{"compound": "In5Mn4Ni", "space_group": "#123", "method": "LAK", "net magnetic moment [μB/atom]": 1.5}
{"compound": "KBaSb", "space_group": "F-43m", "method": "HSE", "volume [Å³/atom]": 47}
{"compound": "α-silver antimony sulfide", "space_group": "#15", "system": "Cc input geometry", "method": "r²SCAN", "formation energy [eV/atom]": -0.3, "measured": "AgSbS2 (phase not stated): formation enthalpy = -103 kJ/mol (298 K, EMF)"}
{"compound": "AgNiPd4Sn2", "space_group": "#129", "method": "GGA-PBEsol", "density of states within about 0.4 eV of the Fermi level [states/eV per atom]": 0.534}
{"compound": "HfZrSi4C6", "space_group": "Cm", "method": "HSE", "computed smallest direct gap [eV]": 1.171, "median energy of the optical transitions [eV]": 5.565}
{"compound": "YMnFeSi2", "space_group": "C2", "method": "PET-OMat-S (machine-learned potential)", "transverse speed of sound in a polycrystal [km/s]": 3.472, "elastic Debye temperature [K]": 463.8}
{"compound": "ordered Sn0.3Si0.7", "space_group": "#8", "method": "r2SCAN-L", "computed band gap [eV]": 0.4}
{"compound": "Co3FeNi4", "space_group": "#71", "method": "PET-OMat-S (machine-learned potential)", "remark": "without LO-TO splitting", "highest zone-center phonon frequency [cm-1]": 271}
{"compound": "AsRb2Tl", "space_group": "#38", "method": "SevenNet-0 (machine-learned potential)", "bulk modulus [GPa]": 11}
{"compound": "Al2Ti2W", "space_group": "#12", "system": "(001) biaxial strain, ε = -2.4%", "method": "PET-OMat-S (machine-learned potential)", "volume [Å³/atom]": 16}
{"compound": "HfTi3O8", "space_group": "Immm", "method": "HSE", "volume [Å³/atom]": 11}
{"compound": "Ta2NbGe3C6", "space_group": "P3m1", "method": "GGA-PBEsol", "bulk modulus [GPa]": 190}
{"compound": "Ca2S6SnZr", "space_group": "#14", "system": "(001) biaxial strain, ε = -0.8%", "method": "r²SCAN", "volume [Å³/atom]": 22}
{"compound": "Ag2As2Ba", "space_group": "#139", "system": "under 1 GPa pressure", "method": "r²SCAN", "change in volume [%]": -1.515}
{"compound": "Co4GeMn3", "space_group": "#65", "method": "r²SCAN", "volume [Å³/atom]": 12}
{"compound": "Ni3RuY4", "space_group": "#139", "system": "(001) biaxial strain, ε = -1.5%", "method": "HSE", "density of states within about 0.4 eV of the Fermi level [states/eV per atom]": 0.470}
{"compound": "Pt7Pb", "space_group": "Fm-3m", "system": "+2% biaxial strain in the (110) plane, other dimensions held", "method": "EAM (force field)", "energy relative to the unstrained cell [meV/atom]": 12.16, "mean in-plane stress, positive in tension [GPa]": 5.420}
{"compound": "YPd2Al", "space_group": "P63/mmc", "system": "+2% biaxial strain in the (0001) plane", "method": "r²SCAN", "lattice constant a [Å]": 4.436, "lattice constant c [Å]": 8.965, "density [g/cm³]": 7.146, "mean distance to the nearest neighbour [Å]": 2.719, "shortest distance from Pd to its first shell of neighbours [Å]": 2.651, "longest distance from Pd to its first shell of neighbours [Å]": 3.117, "measured": "unstrained YPd2Al (P63/mmc): a = 4.339, c = 9.105 Å (single crystal, single-crystal X-ray diffraction)"}
{"compound": "Cd7S5SeTe", "space_group": "#160", "method": "GGA-PBEsol", "volume [Å³/atom]": 21}
{"compound": "Mg2O6Sn3Zn", "space_group": "#6", "method": "HSE", "computed smallest direct gap [eV]": 2.153, "median energy of the optical transitions [eV]": 6.032}
{"compound": "SnCl2F", "space_group": "I4/mmm", "method": "MVS", "mean electron effective mass [m_e]": 0.33}
{"compound": "H4MnSb3NS6", "space_group": "R3", "system": "on the lattice of H4MnAs3NS6", "method": "r²SCAN", "net magnetic moment [μB/atom]": 0.3}
{"compound": "Al3BN5Sc", "space_group": "#160", "method": "GGA-PBEsol", "remark": "doubtful", "mean electron effective mass [m_e]": 0.90}
{"compound": "G-phase Al12Mn", "system": "(001) biaxial strain, ε = -1.5%", "method": "r²SCAN", "density [g/cm³]": 3.166, "mean distance to the nearest neighbour [Å]": 2.623, "shortest distance from Mn to its first shell of neighbours [Å]": 2.615, "longest distance from Mn to its first shell of neighbours [Å]": 2.639, "strain normal to the (001) plane [%]": 0.793}